Computed values

[PBEsol] hexagonal Hf2FeN in P63/mmc, on the lattice of Hf2GaN: net moment = 0.25 μB/atom
[EAM (force field)] FeW3 in Fm-3m: lowest optical phonon at the zone centre (negative if imaginary) = 188.9 cm⁻¹
[PBEsol+DMFT] tetragonal Ti4CoAg8Al3 in P4/mmm, at 8 GPa: largest lasting moment of a d shell in the paramagnet = 1.812 μB, largest instantaneous moment of a d shell = 1.939 μB
[SevenNet-0 (machine-learned potential)] tetragonal Nb5Cr4 in I4/mmm (remark: without LO-TO splitting): top optical phonon = 198 cm-1
[PBEsol] monoclinic TiNiAl4 in P2/c: theoretical band gap = 0.00 eV
[HSE06] monoclinic Y3CoTe in P21/m, +1.5% shear strain between [010] and [100]: theoretical band gap = 0.00 eV
[PBEsol] orthorhombic CaS2 in Pna21: volume = 21.8 Å³/atom
[HSE06] monoclinic KRuO3 in P21/c, -0.5% biaxial strain in the (001) plane: largest spin moment on one atom = 0.495 μB
[PET-OMat-S (machine-learned potential)] trigonal Tm2O2S in P-3m1: volume = 15.8 Å³/atom; vs experiment: volume = 15.90 Å³/atom (diffraction)
[r2SCAN+rVV10] trigonal HfSn2WSe8 in P3m1: theoretical band gap = 0.00 eV
[MS0] triclinic C26H26Br2N2Te3 in P-1 (remark: doubtful): hole mass (harmonic mean over directions) = 2.686 m_e
[r2SCAN+D3(BJ)] triclinic C6H16Cu2N2O12 in P-1, at 0.5 GPa (remark: doubtful: two programs disagree under rVV10): lattice constant a = 6.670 Å, lattice constant c = 7.764 Å
[BEEF-vdW] tetragonal La3Ni2O6 in I4/mmm, at 4 GPa: density of states within about 0.4 eV of the Fermi level = 0.429 states/eV per atom
[HSE06] monoclinic Ba2Mg6PbSi2 in Cm: theoretical band gap = 0.00 eV
[PET-OMat-S (machine-learned potential)] CsKZn2Sb2 in P-3m1 (remark: without LO-TO splitting): top optical phonon = 187 cm-1
[HSE06] triclinic ordered CuInSeTe0.5S0.5 in P1: theoretical smallest direct gap = 0.874 eV
[LDA] tetragonal Cu2AgSb in P4/mmm: density of states within about 0.2 eV of the Fermi level = 0.301 states/eV per atom
[PET-OMat-S+D3(BJ) (machine-learned potential)] monoclinic C10H16N4O4 in P21/c (remark: without LO-TO splitting): top optical phonon = 3128 cm-1
[EV93] rhombohedral Co3AgCu2Au2 in R3m: net moment = 0.67 μB/atom
[MACE-MPA-0 (machine-learned potential)] Co5Si in P-3m1: shear modulus (Hill average) = 53.77 GPa, Young's modulus (Hill average) = 149.4 GPa, elastic constant C11 = 386.3 GPa, elastic constant C12 = 185.2 GPa, elastic constant C13 = 122.6 GPa, elastic constant C33 = 387.8 GPa
[PBEsol] rhombohedral YInS2 in R-3m: energy of formation = -1.43 eV/atom
[HSE06] delta′-NbN in P63/mmc, at 1.5 GPa: volume = 10.6 Å³/atom; vs experiment: NbN (P63/mmc) at ambient pressure: volume = 10.55 Å³/atom (diffraction)
[HSE06] orthorhombic IrCo5Ni in Cmcm: net moment = 1.60 μB/atom
[SevenNet-l3i5 (machine-learned potential)] triclinic ordered Cs0.5Rb1.5Cd2OS2 in P1 (remark: without LO-TO splitting): top optical phonon = 535 cm-1